Computed values

crystal  space group  system  measured  functional  E_vac − E_VBM [eV]
HgSe₂Te  -  As_Se center in a sheet, 1 in 24  -  LDA  5.48
antimonselite (Sb₂Se₃)  -  sheet, 2 layers  Sb2Se3 (orthorhombic, Pbnm setting, Pnma): ionisation energy = 5.13 eV ((100) face, XPS valence band edge and secondary electron cut-off)  LDA  5.31
bismuth fluoride BiF₃  #62  (100) facet, 13.0 Å film  -  PBEsol  7.35
lithium lanthanum silver phosphide LiLaAg₂P₂  -  (10-10) film, about 15 Å thick (on the ordered crystal's own axes), with Au for the outermost Ag  -  mBEEF  3.73
Li-Sr-Bi compound LiSrBi  #62  (100) facet, 12.1 Å film  -  WC  3.57
alpha-PbO2  Pbcn  (010) surface, 14.8 Å film  -  r2SCAN+rVV10  7.65
magnesium niobium sulfide MgNb₂S₄  #58  (001) facet, 6.7 Å film  -  TASK  3.82
ordered HgSe₀.₅Te₀.₅ (100) surface  #115  15.7 Å film  -  HSE06  5.36